{"formula": "cubic AgLi3", "sg": "No. 225", "xc": "GGA-PBE", "lattice constant a [Å]": 6.446, "density [g/cm³]": 3.191, "mean distance to the nearest neighbour [Å]": 2.791, "mean distance from Ag to its 8 nearest neighbours [Å]": 2.791, "experiment": "a = 6.515 Å (X-ray powder diffraction)"}
{"formula": "monoclinic Sn3GeSi2N8", "sg": "No. 6", "xc": "LDA", "lattice constant a [Å]": 8.050, "lattice constant b [Å]": 3.153, "lattice constant c [Å]": 8.274}
{"formula": "triclinic platinum diiodide", "sg": "No. 2", "xc": "GGA-PBEsol", "lattice constant a [Å]": 6.730, "lattice constant b [Å]": 6.886, "lattice constant c [Å]": 8.615}
{"formula": "Hf4N3", "sg": "I4/mmm", "xc": "GGA-PBEsol", "lattice constant a [Å]": 4.480, "lattice constant c [Å]": 9.023, "density [g/cm³]": 13.87, "mean distance to the nearest neighbour [Å]": 2.205, "shortest distance between two atoms [Å]": 2.157}
{"formula": "GeSi5N8", "sg": "R-3m", "case": "Al substituting for Ge, 1 in 4", "xc": "GGA-PBE", "lattice constant a [Å]": 5.564, "lattice constant c [Å]": 13.64, "mean distance from the doped site to its 6 nearest neighbours [Å]": 1.965, "change in volume per atom [%]": -0.267}
{"formula": "B2NP", "sg": "P3m1", "case": "Ge substituting for P, 11.1% Ge", "xc": "GGA-PBEsol", "lattice constant a [Å]": 2.870, "lattice constant c [Å]": 4.900, "mean distance from the doped site to its 4 nearest neighbours [Å]": 1.968, "change in volume per atom [%]": 0.523}
{"formula": "monoclinic BaPCl", "sg": "No. 9", "case": "under -3% of biaxial strain in the (001) plane (on the ordered crystal's own axes)", "xc": "GGA-PBEsol", "lattice constant a [Å]": 8.905, "lattice constant b [Å]": 4.596, "lattice constant c [Å]": 9.327}
{"formula": "Ba2SrTi3O9", "sg": "P3m1", "case": "Bi substituting for Ti (site 3 of 3), 1 in 6", "xc": "GGA-PBE", "lattice constant a [Å]": 5.767, "lattice constant c [Å]": 7.181, "mean distance from the doped site to its 3 nearest neighbours [Å]": 2.156, "change in volume per atom [%]": 5.099}
{"formula": "germanium monotelluride", "case": "(10-10)-oriented slab, about 7 Å thick", "xc": "GGA-PBEsol", "lattice constant a [Å]": 4.089, "lattice constant b [Å]": 7.189, "mean distance to the nearest neighbour [Å]": 2.782, "height between the outermost atoms [Å]": 6.080}
{"formula": "rhombohedral MnZn4Se5", "sg": "No. 160", "xc": "r²SCAN", "lattice constant a [Å]": 4.034, "lattice constant c [Å]": 49.60, "density [g/cm³]": 5.071, "mean distance to the nearest neighbour [Å]": 2.461, "shortest distance between two atoms [Å]": 2.451, "experiment": "Zn0.8Mn0.2Se (alloy, wurtzite, P63mc): density = 5.0685 g/cm³ (X-ray density, X-ray diffraction)"}
{"formula": "monoclinic YMn2O4", "sg": "No. 15", "case": "point defect Fe_Mn (site 1 of 2), 25% Fe", "xc": "GGA-PBE", "remark": "not the ground state", "lattice constant a [Å]": 8.903, "lattice constant b [Å]": 8.651, "lattice constant c [Å]": 6.319, "mean distance from the doped site to its 4 nearest neighbours [Å]": 2.012, "change in volume per atom [%]": -1.305}
{"formula": "hexagonal KMo3Se3", "sg": "No. 176", "case": "point defect S_Se, 1 in 12", "xc": "r²SCAN", "lattice constant a [Å]": 9.170, "lattice constant c [Å]": 4.486, "mean distance from the doped site to its 4 nearest neighbours [Å]": 2.547, "change in volume per atom [%]": -0.619}
{"formula": "orthorhombic aluminium niobate", "sg": "No. 65", "case": "point defect F_O (next to 1 Al and 2 Nb), 1 in 16", "xc": "LDA", "lattice constant a [Å]": 6.324, "lattice constant b [Å]": 6.540, "lattice constant c [Å]": 2.945, "mean distance from the doped site to its 3 nearest neighbours [Å]": 2.119, "change in volume per atom [%]": 0.636}
{"formula": "monoclinic Fe3Co4Ni5", "sg": "No. 6", "xc": "GGA-PBEsol", "lattice constant a [Å]": 4.913, "lattice constant b [Å]": 3.508, "lattice constant c [Å]": 7.759}
{"formula": "orthorhombic BST50", "sg": "No. 38", "case": "point defect P_O (site 3 of 3), 8.33% P", "xc": "GGA-PBE", "lattice constant a [Å]": 8.354, "lattice constant b [Å]": 5.755, "lattice constant c [Å]": 5.825, "mean distance from the doped site to its 2 nearest neighbours [Å]": 2.431, "change in volume per atom [%]": 8.504}
{"formula": "hafnium indium carbide MAX phase", "sg": "No. 194", "case": "point defect Hg_In, 1 in 8", "xc": "GGA-PBEsol", "lattice constant a [Å]": 3.283, "lattice constant c [Å]": 14.71, "mean distance from the doped site to its 12 nearest neighbours [Å]": 3.191, "change in volume per atom [%]": -0.138}
{"formula": "rhombohedral In4GaP3Sb2", "sg": "No. 160", "xc": "GGA-PBEsol", "lattice constant a [Å]": 4.271, "lattice constant c [Å]": 52.88, "density [g/cm³]": 5.162, "mean distance to the nearest neighbour [Å]": 2.576, "shortest distance between two atoms [Å]": 2.533}
{"formula": "trigonal TiSTe", "sg": "No. 156", "xc": "PBE+D3(BJ)", "lattice constant a [Å]": 3.510, "lattice constant c [Å]": 6.079, "density [g/cm³]": 5.313, "mean distance to the nearest neighbour [Å]": 2.521, "mean spacing of the layers [Å]": 6.079}
{"formula": "monoclinic GeSi7", "sg": "No. 8", "case": "point defect Al_Si (site 4 of 7), 3.57% Al", "xc": "r²SCAN", "lattice constant a [Å]": 12.87, "lattice constant b [Å]": 3.875, "lattice constant c [Å]": 6.717, "mean distance from the doped site to its 4 nearest neighbours [Å]": 2.436, "change in volume per atom [%]": 0.848}
{"formula": "hexagonal MgCePd", "sg": "No. 189", "xc": "GGA-PBEsol", "lattice constant a [Å]": 7.483, "lattice constant c [Å]": 4.040, "experiment": "a = 7.673, c = 4.104 Å (X-ray diffraction)"}
{"formula": "orthorhombic SnSiO4", "sg": "No. 20", "xc": "r²SCAN", "lattice constant a [Å]": 7.208, "lattice constant b [Å]": 7.227, "lattice constant c [Å]": 7.423}
{"formula": "hexagonal Co2CuAg", "sg": "No. 187", "case": "point defect Au_Co (next to 6 Co and 6 Cu), 6.25% Au", "xc": "GGA-PBEsol", "lattice constant a [Å]": 2.594, "lattice constant c [Å]": 17.32, "mean distance from the doped site to its 12 nearest neighbours [Å]": 2.600, "change in volume per atom [%]": 1.531}
{"formula": "L12 Ni3Fe", "sg": "Pm-3m", "xc": "GGA-PBE", "lattice constant a [Å]": 3.543, "density [g/cm³]": 8.656, "mean distance to the nearest neighbour [Å]": 2.506, "mean distance from Ni to its 12 nearest neighbours [Å]": 2.506, "experiment": "a = 3.55 Å (cP4)"}
{"formula": "trigonal Ga4Se3S", "sg": "No. 156", "case": "point defect As_S, 1 in 4", "xc": "PBE+D3(BJ)", "lattice constant a [Å]": 3.769, "lattice constant c [Å]": 15.41, "mean distance from the doped site to its 3 nearest neighbours [Å]": 2.434, "change in volume per atom [%]": -0.384}
{"formula": "Hf3Zr2Se10", "sg": "P-3m1", "case": "Sb substituting for Se (site 1 of 5), 1 in 30", "xc": "r2SCAN+D3(BJ)", "lattice constant a [Å]": 3.766, "lattice constant c [Å]": 30.86, "mean distance from the doped site to its 3 nearest neighbours [Å]": 2.875, "change in volume per atom [%]": -0.261}
{"formula": "rhombohedral NbSi2C3", "sg": "No. 146", "case": "point defect N_C (site 2 of 4), 1 in 12", "xc": "GGA-PBE", "lattice constant a [Å]": 5.531, "lattice constant c [Å]": 15.86, "mean distance from the doped site to its 4 nearest neighbours [Å]": 1.956, "change in volume per atom [%]": -0.859}
{"formula": "monoclinic tungsten sulfoselenide", "sg": "No. 12", "case": "point defect P_S (site 1 of 2), 1 in 8", "xc": "PBE+D3(BJ)", "lattice constant a [Å]": 25.24, "lattice constant b [Å]": 3.229, "lattice constant c [Å]": 5.578, "mean distance from the doped site to its 3 nearest neighbours [Å]": 2.410, "change in volume per atom [%]": -0.738}
{"formula": "wurtzite gallium(III) arsenide", "sg": "No. 186", "xc": "GGA-PBE", "lattice constant a [Å]": 4.066, "lattice constant c [Å]": 6.698, "experiment": "a = 3.989, c = 6.564 Å (powder)"}
{"formula": "orthorhombic FeCoPtNi", "sg": "No. 25", "xc": "GGA-PBEsol", "lattice constant a [Å]": 2.611, "lattice constant b [Å]": 3.506, "lattice constant c [Å]": 5.216, "density [g/cm³]": 12.82, "mean distance to the nearest neighbour [Å]": 2.499, "shortest distance between two atoms [Å]": 2.461}
{"formula": "tetragonal Li2PbTa2O7", "sg": "No. 139", "xc": "GGA-PBEsol", "lattice constant a [Å]": 3.959, "lattice constant c [Å]": 18.12}
{"formula": "CsYCdSe3", "sg": "Cmcm", "xc": "r²SCAN", "lattice constant a [Å]": 4.278, "lattice constant b [Å]": 16.12, "lattice constant c [Å]": 11.17, "experiment": "a = 4.239, b = 15.819, c = 11.064 Å (153 K, diffraction, on the paper's own axes)"}
{"formula": "rhombohedral NaLiNb2O6", "sg": "No. 146", "case": "point defect Ti_Nb (site 1 of 2), 25% Ti", "xc": "GGA-PBE", "lattice constant a [Å]": 5.394, "lattice constant c [Å]": 13.92, "mean distance from the doped site to its 3 nearest neighbours [Å]": 1.875, "change in volume per atom [%]": -0.543}